Calculated properties

Task: estimate the HSE12s result for the (001) surface of MgRuO4 [P21/c] (5.0 Å film).
Answer: theoretical smallest direct gap 1.630 eV

Task: estimate the hybrid DFT (HSE06) result for a (001)-oriented Pb2PdCl6 surface [P21/c] (8.1 Å slab).
Answer: theoretical smallest direct gap 3.224 eV

Q: What does hybrid DFT (HSE06) give for Ga2BP3 [Cm]?
A: The theoretical smallest direct gap is 2.224 eV and the hole mass (harmonic mean over directions) is 0.261 m_e.

Q: What does hybrid DFT (HSE06) give for a (100)-oriented Y2Ge3N4O3 surface [P-421m] (7.8 Å slab)?
A: The theoretical smallest direct gap is 2.034 eV.

Task: estimate the hybrid DFT (HSE06) result for a (010)-oriented In3AsS3 surface [Cm] (4.0 Å slab).
Answer: theoretical smallest direct gap 2.340 eV

Q: What does hybrid DFT (HSE06) give for BaTiO3 (barium titanate) [C2/c]?
A: The theoretical smallest direct gap is 5.900 eV.
Experiment gives BaTiO3 (P4mm) a smallest direct gap of 3.05 eV (298 K, optical absorption).

Task: estimate the hybrid DFT (HSE06) result for Cu2SnS3 (dicopper tin trisulfide) [Cmc21].
Answer: theoretical smallest direct gap 0.768 eV

Task: estimate the hybrid DFT (HSE06) result for a (100)-oriented Cd2Hg3Te5 surface [Imm2] (6.9 Å slab).
Answer: theoretical smallest direct gap 1.698 eV

Task: estimate the HSEsol result for a (100)-oriented BaSrCdAs2 surface [Cmc21] (4.5 Å slab).
Answer: theoretical smallest direct gap 1.399 eV

Q: What does TM give for SrBiO2Cl [P21/m]?
A: The theoretical smallest direct gap is 3.977 eV.
In experiments on SrBiO2Cl (Cmcm), the band gap is 3.5 eV (powder).

Q: What does hybrid DFT (HSE06) give for the (110) surface of CaGaI3 [C2/m] (6.5 Å film)?
A: The theoretical smallest direct gap is 3.935 eV.

Q: What does r²SCAN+rVV10 give for a (101)-oriented Rb2ZrCl4Br2 surface [I4/m] (17.9 Å slab)?
A: The theoretical smallest direct gap is 3.752 eV.
Experimentally, bulk Rb2ZrCl4Br2 (alloy, Fm-3m) has an optical gap of 3.78 eV (optical band gap).

Q: What does DFT (r2SCAN) give for a (100)-oriented K2MgSnTe4 surface [I-42m] (4.3 Å slab)?
A: The theoretical smallest direct gap is 1.987 eV.

Task: estimate the HISS+SOC result for the (001) surface of CsRb4Br5 [I4/mmm] (17.3 Å film).
Answer: theoretical smallest direct gap 5.620 eV

Q: What does hybrid DFT (HSE06) give for a (010)-oriented In2PSb surface [Ima2] (11.0 Å slab)?
A: The theoretical smallest direct gap is 1.104 eV.

Q: What does DFT (PBEsol) give for La2WN4 [Fddd]?
A: The theoretical smallest direct gap is 1.521 eV.